DFT results

Formula; Space group; Case; Theory; Remark; Result; measured
Ge1 Hf1 (001) surface; Fm-3m, no. 225; 10.7 Å thin film; r2SCAN; doubtful; vacuum work function 4.39 eV; -
Ir2 Si2 U1 (100) surface; P4/nmm, no. 129; 4.1 Å thin film; HSE06; not the ground state; magnetization M 0.44 μB/atom; -
Te2 Zr1; P6₃mc, no. 186; 2D form, number of layers: 2; r²SCAN+rVV10; -; computed energy band gap 0.00 eV; -
wakefieldite (YVO₄); -; Ta on the vanadium site, 16.7% Ta substitution; HSE06; -; "computed largest spacing between adjacent energy levels near the Fermi level 4.690 eV; computed ε(lowest unoccupied) − ε(highest occupied) 4.690 eV"; undoped YVO4 (I41/amd): optical gap = 4.0 eV (absorption edge, approximate)
Pd3 V1; Pm-3m, no. 221; -; PBEsol; not the ground state; "density of states within about 0.4 eV of the Fermi energy 1.001 states/eV per atom; degree of spin polarisation around EF 76.00 %; GH 98.21 GPa; isotropic Young's modulus in the Voigt–Reuss–Hill (VRH) scheme 255.3 GPa; elastic modulus C11 301.0 GPa; elastic modulus C12 168.0 GPa"; Pd3 V1 (I4/mmm): shear modulus = 75.5 GPa (ultrasonic sound velocities at 10 MHz)
HfTiC2; Pmmn; (100) surface, 9.5 Å film; HISS+SOC; -; density of states within about 0.2 eV of the Fermi energy 0.158 states/eV per atom; -
Co3 Cu10 Ni3; Cmmm, no. 65; -; rMS-RPBEl; doubtful: it includes the strain energy of another functional's geometry; alloy formation enthalpy from the Fmmm parent compounds Ni₃Cu₅ and Co₃Cu₅ 0.727 meV/atom; -
rocksalt NiO; -; Sb on the Ni site, 1 out of 16; r2SCAN; not the ground state; degree of spin polarisation around EF -94.42 %; -